Task: estimate the DFT (PBEsol) result for Al3Ga3P4As2 [Cm] (1 + 1 superlattice) (remark: doubtful).
Answer: electron effective mass m* 0.12 m_e

Task: estimate the DFT-LDA result for a two-dimensional structure of indium monotelluride (InTe) (double layer, 180° relative rotation, Te facing a hollow of the other layer).
Answer: interlayer binding energy Eb of the two sheets 0.172 J/m²

Q: What does DFT (PBEsol) give for MoWAl2N4 [P3m1] (superlattice, 1/1 stacking)?
A: The density is 7.308 g/cm3, the mean nearest-neighbour (NN) spacing is 1.903 Å, the unit cell dimension a is 2.984 Å, the c lattice constant is 11.48 Å, the W–neighbour distance averaged over the 4 closest atoms is 2.082 Å and the Mo–neighbour distance averaged over the 4 closest atoms is 2.050 Å.

Task: estimate the r2SCAN meta-GGA result for osbornite (titanium mononitride).
Answer: enthalpy of formation -1.96 eV atom⁻¹
In experiments on it, the formation enthalpy is -334 kJ/mol.

Task: estimate the rev-vdW-DF2 result for Mo2W2SeTe7 [Pm] (superlattice, 1/1 stacking).
Answer: enthalpy of formation -0.20 eV atom⁻¹

Q: What does DFT (PBE) give for Y2GaN3 [P-3m1]?
A: The electron effective mass m* is 0.34 m_e.

Q: What does HSE06 hybrid DFT give for a two-dimensional structure of WSSe (180°-twisted bilayer, S-on-W stacking)?
A: The computed energy gap is 1.57 eV.

Task: estimate the PBE+D3(BJ) result for a two-dimensional structure of HfSeTe (180°-twisted bilayer, Te-on-Se stacking).
Answer: computed energy gap 0.00 eV

Task: estimate the r2SCAN meta-GGA result for Ba2Sb [I4/mmm].
Answer: density 5.035 g/cm3, mean nearest-neighbour (NN) spacing 3.576 Å, unit cell dimension a 5.244 Å, c lattice constant 19.02 Å and Sb–neighbour distance averaged over the 9 closest atoms 3.711 Å
As measured, it has a density of 5.23 g/cm³ (La2Sb type, X-ray diffraction) and a = 5.22, c = 18.46 Å (La2Sb type, X-ray diffraction).

Task: estimate the SevenNet-l3i5 (machine-learned potential) result for Hf2Zr2H7O [Cmm2] (1 + 1 superlattice).
Answer: highest zone-center phonon frequency of the computed cell 1456 cm^-1

Q: What does DFT (PBEsol) give for CsRbSe [P4/nmm] (superlattice, 1/1 stacking)?
A: The electron effective mass m* is 0.32 m_e.

Task: estimate the HSE03 result for a sheet of MoS2 (two layers, parallel, S over S).
Answer: VBM depth below vacuum 6.03 eV

Q: What does DFT (PBE) give for Fe4MnPtPd2 [Pmmm] (superlattice, 2/2 stacking) (remark: doubtful: it includes the strain energy of another functional's geometry)?
A: The enthalpy of formation is 0.04 eV atom⁻¹.

Q: What does SCAN give for a two-dimensional structure of InGaTe2 (2L, parallel orientation, Te eclipsing Te)?
A: The computed direct band gap is 1.324 eV.

Task: estimate the HSE06@PBE result for a two-dimensional structure of InGaS2 (double layer, 180° relative rotation, S facing a hollow of the other layer).
Answer: computed energy gap 2.19 eV

Q: What does DFT (PBEsol) give for Na2TaNbO6 [Pmm2] (2 + 2 superlattice)?
A: The cell volume per atom is 12.3 Å³/atom.

Q: What does DFT (PBE) give for a two-dimensional structure of vanadium ditelluride (VTe2)?
A: The maximum spin magnetic moment on a single atom is 0.980 μB.

Q: What does DFT (PBE) give for TiTaN [Cmmm]?
A: The density of electronic states g(E) within roughly 0.4 eV on either side of the Fermi level is 0.562 states/eV per atom.

Task: estimate the DFT-LDA result for ZrTiCl2F2 [P-3m1] (superlattice, 2/2 stacking) (remark: doubtful).
Answer: net magnetization 0.22 μB per atom

Task: estimate the DFT (PBEsol) result for La2CF [R-3m].
Answer: computed energy gap 0.00 eV

Q: What does DFT (PBEsol) give for SrPbBiTaO6 [Amm2] (2 + 2 superlattice)?
A: The cell volume per atom is 16.5 Å³/atom.

Task: estimate the HSE06@PBE result for hexagonal caesium cadmium bromide.
Answer: computed energy gap 4.06 eV
As measured, CsCdBr3 (P63/mmc) has an optical gap of 4.1 eV (experimental value quoted from earlier work).

Q: What does PBE+D3(BJ) give for a two-dimensional structure of BiSbSeTe2 (parallel bilayer, Te-on-Se stacking) (remark: doubtful)?
A: The conduction band minimum below the vacuum level is 4.45 eV.

Task: estimate the PET-OMat-S (machine-learned potential) result for Ti2NbVCr2N6 [P3m1] (1 + 1 superlattice).
Answer: compression modulus 255 GPa